Q: What does PBE+D3(BJ) give for NbSn3Se8 (space group P-6m2) (on the lattice of NbMo3Se8)?
A: The mean density of states in a window of roughly ±0.4 eV centred on E_F is 0.674 states/eV per atom.

Task: estimate the PBEsol result for HfTiSi2 (space group P21/m) (-1.6% biaxial strain in the (001) plane).
Answer: unit-cell edge length a 5.016 Å, b-axis length 3.626 Å, c 6.771 Å, volumetric mass density 7.620 g/cm³, mean distance to the closest neighbouring atom 2.490 Å and shortest center-to-vertex distance in the Ti coordination polyhedron 2.564 Å

Task: estimate the r²SCAN result for K3PtFeO4 (space group Cmcm).
Answer: largest single-site spin moment (m_max) 2.810 μB

Task: estimate the PBE result for Ga2NP (space group P3m1) (P3m1 order with 25% unlike pairs).
Answer: unit-cell edge length a 3.561 Å, c 11.73 Å, volumetric mass density 4.756 g/cm³ and mean distance to the closest neighbouring atom 2.104 Å

Task: estimate the PBE+D3(BJ) result for TaReS3Te (space group P3m1).
Answer: cell volume per atom 18.9 A^3/atom

Task: estimate the MS2 result for FeGa4 (space group Im-3m) (remark: doubtful).
Answer: mean density of states in a window of roughly ±0.4 eV centred on E_F 0.542 states/eV per atom

Task: estimate the HSE06@PBE result for SiGe5N8 (space group I-4) (+2% biaxial strain in the (001) plane, other dimensions held).
Answer: computed direct band gap 2.985 eV

Q: What does r²SCAN+D3(BJ) give for Bi2S3 (space group R-3m) (+1.5% biaxial strain in the (0001) plane)?
A: The total energy per atom referenced to zero strain is 3.556 meV atom⁻¹ and the mean biaxial stress (tension positive) is 1.487 GPa.

Task: estimate the PBEsol result for RuO2 (space group Pa-3).
Answer: ΔH_f -1.11 eV/atom
In experiments on RuO2 (P42/mnm), the formation enthalpy is -72.8 kcal/mol (298 K).

Q: What does PBEsol give for ordered Sn0.5Ge0.5O2 (space group I-4m2)?
A: The ΔH_f is -1.52 eV/atom.

Task: estimate the rev-vdW-DF2 result for ZnSnO2 (space group P-6m2).
Answer: ΔH_f -1.21 eV/atom

Q: What does GFN1-xTB (tight binding) give for zinc-blende BP (space group F-43m) (-1.2% biaxial strain in the (110) plane)?
A: The cell volume per atom is 11.7 A^3/atom.
Experimentally, unstrained BP (F-43m) has a volume of 11.77 Å³/atom (diffraction).